| Formula | Symmetry | Case | Theory | Remark | Computed direct gap Eg^dir [eV] | measured |
|---|---|---|---|---|---|---|
| ZrSeS | P3m1 | on the r2SCAN+rVV10 structure | G₀W₀@HSE06 | - | 2.44 | - |
| SmScO3 | Pnma, orthorhombic | on the r2SCAN structure | LAK | 4f levels left out | 5.16 | SmScO3 (Pnma): optical gap = 5.55 eV (from extrapolating the direct absorption edge, at an unstated temperature, by spectroscopic ellipsometry, on a film) |
| Tl2Te | C2/c, monoclinic | - | PBE0 | - | 1.56 | - |
| Rb2AgVS4 | Fddd, orthorhombic | on the r2SCAN+rVV10 structure | r2SCAN0 | - | 3.38 | - |
| AgPd(IO3)3 | P-1, triclinic | on the r2SCAN structure | r2SCANh | - | 2.89 | - |
| brannerite-type MgV2O6 | C2/m, monoclinic | - | HSE06+D3 | - | 4.32 | - |
| CaZnOS | P63mc | - | r2SCAN0 | - | 5.10 | band gap = 3.7 eV (hexagonal) |
| C | Fd-3m | on the r2SCAN structure | PBE0 | - | 7.72 | smallest direct gap = 7.4 eV (diamond, 300 K) |
| FeGe(OH)6 | P1, triclinic | - | B3LYP | - | 3.58 | - |
| Pb3Bi2S6 | Cmcm, orthorhombic | - | B3LYP | it relaxed far from the starting structure | 1.73 | - |
| Ga4SnSe7 | Pc, monoclinic | - | HSE06, corrected for spin-orbit coupling | - | 2.51 | band gap = 2.55 eV (monoclinic, single crystal) |
| Zn2In2S5 | R3m, rhombohedral | - | PBE+D3 | - | 0.17 | band gap = 2.5 eV (IIIa, 300 K, direct, E perpendicular to c, reflection) |